C18H20O4 (P-1): theory against experiment

Volume
- calculated, r2SCAN+rVV10: 8.3 Å³/atom
- expt.: 9.08 Å³/atom (293 K, diffraction)
- expt.: 9.01 Å³/atom (293 K, diffraction)